DFT results

We ran HSE06 on AlV3O6F2 in Pmm2 (remark: the magnetic order is undecided) and found that its largest atomic moment is 1.48 μB, its magnetisation is 0.38 T and its lead of parallel spins over the best other order is 0.0 meV per magnetic atom. We ran r2SCAN on Co3PtAl4 in P4/mmm (remark: the magnetic order is undecided) and found that its magnetic moment is 0.0 μB per atom. When GaAl6Sb7 in R3m is calculated with r²SCAN with the gap of HSE06, with independent particles, the highest principal refractive index at 1310 nm is 3.30. When Sc9CO8 in I4/mmm is calculated with PBEsol, the formation energy is -2.9 eV per atom. We ran r2SCAN on the (231) surface of Mg4In in I4/m and found that its surface energy is 0.7 J/m². We ran PBEsol on the (22-1) surface of Na4Pd2O in C2/c and found that its surface energy is 0.5 J/m². When TiO2 (Pbcn) is measured, the band gap is 3.18 eV (powder, nanostructure, valence-loss EELS and UV-VIS diffuse reflectance). We ran HSE06 on α-PbO2-type titanium dioxide and found that its computed band gap is 4.2 eV. We ran r²SCAN+rVV10 on BaSr2V2O8 in R-3m and found that its computed band gap is 4.1 eV. When NaBi3S5 in C2/m is calculated with r²SCAN+rVV10, the shear modulus is 22 GPa and the Young's modulus is 58 GPa. We ran r2SCAN on Zn4CoS5 in I-4 and found that its bulk modulus is 78 GPa. When LuCuZn2Te4 in R3m is calculated with r²SCAN+rVV10, the volume is 28 Å³ per atom. When LiGaCr4O8(100) surface in F-43m is calculated with r²SCAN+U (remark: may be polar), the surface energy is 1.5 J/m². When KTiTaO5 in Pnma is calculated with r2SCAN, the volume is 14 Å³ per atom. We ran Boltzmann equation in the hybrid HSE06 on CaTi2O4 in Cmcm (remark: without scattering by spins) and found that its ratio of the best direction's lattice thermal conductivity to the worst's at 300 K by the Boltzmann equation in HSE06 is 1.27, its lattice thermal conductivity in its worst direction at 300 K by the Boltzmann equation in HSE06 is 10.62 W/(m K) and its mean lattice thermal conductivity at 300 K by the Boltzmann equation in HSE06 is 11.68 W/(m K). We ran r2SCAN on Sr3LaO4 in Pm-3m and found that its least plasma energy over polarisations is 3.71 eV, its ratio of the second-greatest to the greatest of the three principal plasma energies is 1, its share of sunlight that a flat surface absorbs is 55 %, its transmittance of daylight through a film 200 nm thick is 11 %, its plasmonic quality −ε1/ε2 at 555 nm is 0.00 and its reflectance at 555 nm is 6 %. We ran r2SCAN on ThNiPb in P63mc and found that its computed least direct gap is 0.63 eV. When Mg2AlTi9N12 in R3m is calculated with r2SCAN, the contrast of the reflectance between polarisations at 633 nm is 22 points and the redness a* less yellowness b* is 26. We ran r2SCAN on Sc2Tc3Ni in R-3m and found that its density is 7.66 g/cm³, its cohesive energy is 5.60 eV/atom and its states at Fermi level is 0.818 per eV per atom. We ran r2SCAN on GaP (gallium phosphide) in Cm (carriers: holes, per-atom: 0.05) and found that its superconducting temperature with 0.05 holes per atom in r2SCAN is 0.4 K, its superconducting temperature by anisotropic theory with 0.05 holes per atom in r2SCAN is 0.4 K, its electron-phonon coupling λ with 0.05 holes per atom in r2SCAN is 0.36 and its logarithmic mean energy of the phonons that couple with 0.05 holes per atom in r2SCAN is 18.2 meV. When KBaBiHgO6 in F-43m is calculated with r2SCAN, the magnetic moment is 0.0 μB per atom. We ran r²SCAN+U on WO3 (tungsten trioxide) in Pbcn (remark: without LO-TO splitting) and found that its highest zone-center phonon is 1078 cm⁻¹. We ran fully quasi-harmonic phonons in HSE06 (with r²SCAN's k-mesh correction) on ScGa3S6 in P-31c and found that its mean linear thermal expansion at 300 K in the full quasi-harmonic approximation by HSE06 is 11.7 10⁻⁶/K. When Sr2TiVO6 in I4/mmm is calculated with r²SCAN+U, the formation energy is -3.2 eV per atom. We ran HSE06 on GdCuO3 in Pbcm and found that its computed band gap is 2.5 eV.